Calculated properties

Ag1 Au2 Zn1 in Fm-3m (at 16 GPa) was studied in r²SCAN, where its V/N equals 15.1 Å³ per atom.
Within r²SCAN, CuS2 (copper disulfide) in Pnnm is found to have a V/N of 16.4 Å³ per atom. In experiments on CuS2 (P21), the volume is 15.46 Å³/atom (293 K, diffraction).
C2 F6 O3 in P-1 (at 4.5 GPa) was studied in r2SCAN+D3(BJ), where its V/N equals 9.9 Å³ per atom. When C2 F6 O3 (P-1) at ambient pressure is measured, the volume is 12.73 Å³/atom (diffraction).
Within PET-OMat-S (machine-learned potential), Rb2TiBr6 (rubidium hexabromotitanate(IV)) in I4/m is found to have a V/N of 35.0 Å³ per atom.
As1 Ba4 Cl5 in Immm was studied in r²SCAN, where its V/N equals 36.6 Å³ per atom.
Within r2SCAN+D3(BJ), BiSb3P4S4 in P1 is found to have a V/N of 26.5 Å³ per atom.
Within PET-OMAD-S (machine-learned potential), O1 S3 Si2 in C2 (+3% equibiaxial strain in (010)) is found to have a V/N of 21.3 Å³ per atom.
Within r²SCAN, InGa2Al2As5 in Imm2 is found to have a V/N of 23.8 Å³ per atom.